{"formula": "cubic MnCo6Ni", "sg": "Fm-3m", "xc": "DFT-r2SCAN", "volume [Å³/atom]": 11.2}
{"formula": "monoclinic Bi2In3Sb4S12Cl3", "sg": "C2/m", "xc": "r2SCAN+rVV10", "volume [Å³/atom]": 22.9}
{"formula": "trigonal lead metaniobate (PbNb2O6)", "sg": "P-31c", "experiment": "PbNb2O6 (R3m): volume 13.62 Å³/atom (diffraction)", "xc": "DFT-r2SCAN", "volume [Å³/atom]": 14.6}
{"formula": "trigonal In3TaO6", "sg": "P312", "xc": "DFT-r2SCAN", "volume [Å³/atom]": 17.3}
{"formula": "Li2Ba5Ga2P4H2S2", "sg": "Imm2", "xc": "DFT-r2SCAN", "volume [Å³/atom]": 22.5}
{"formula": "monoclinic Mg3CdSb4", "sg": "P21", "xc": "r2SCAN+rVV10", "volume [Å³/atom]": 28.4}
{"formula": "cubic Rb4Zn6Ga4SnSb12", "sg": "I-43m", "xc": "DFT-r2SCAN", "volume [Å³/atom]": 28.6}
{"formula": "hexagonal Ti2TaVC4", "sg": "P63/mmc", "xc": "DFT-r2SCAN", "volume [Å³/atom]": 10.1}
{"formula": "monoclinic CsZn2AlTe4", "sg": "P2/c", "xc": "HSEsol", "volume [Å³/atom]": 38.0}
{"formula": "Ca3Sc4O8", "sg": "R-3m", "xc": "DFT-HSE06", "volume [Å³/atom]": 12.6}
{"formula": "KCuO2", "sg": "Pmmm", "experiment": "KCuO2 (Cmcm): volume 17.33 Å³/atom (diffraction)", "xc": "DFT-HSE06", "volume [Å³/atom]": 14.3}
{"formula": "tetragonal MgSnBi2", "sg": "I-42d", "xc": "DFT-r2SCAN", "volume [Å³/atom]": 37.8}
{"formula": "tetragonal ZnCrTe2", "sg": "I-42d", "xc": "DFT-r2SCAN", "volume [Å³/atom]": 29.5}
{"formula": "rhombohedral SrSnSe2", "sg": "R-3m", "xc": "DFT-r2SCAN", "volume [Å³/atom]": 29.5}
{"formula": "triclinic GaAl(H2S)BrCl5·H2O", "sg": "P1", "xc": "r2SCAN+rVV10", "volume [Å³/atom]": 21.0}
{"formula": "rhombohedral ScGeTe3", "sg": "R-3", "xc": "r2SCAN+rVV10", "volume [Å³/atom]": 31.1}
{"formula": "monoclinic Ti2PoO6", "sg": "C2", "xc": "DFT-HSE06", "volume [Å³/atom]": 12.5}
{"formula": "monoclinic AgNiCoO4", "sg": "P21/m", "xc": "HSEsol", "volume [Å³/atom]": 11.3}
{"formula": "tetragonal Zn3BeSe4", "sg": "P-4m2", "xc": "DFT-r2SCAN", "volume [Å³/atom]": 21.3}
{"formula": "Bi2CrRhO6", "sg": "R3", "xc": "r2SCAN+U", "volume [Å³/atom]": 12.2}
{"formula": "hexagonal Li2B3C13", "sg": "P-6m2", "xc": "DFT-r2SCAN", "volume [Å³/atom]": 9.5}
{"formula": "Ag2CuTaTe4", "sg": "P-42m", "xc": "DFT-HSE06", "volume [Å³/atom]": 31.9}
{"formula": "orthorhombic Cu2Si2As3P", "sg": "Cmm2", "xc": "DFT-r2SCAN", "volume [Å³/atom]": 19.4}
{"formula": "HfNiGe", "sg": "F-43m", "xc": "r2SCAN+rVV10", "volume [Å³/atom]": 16.3}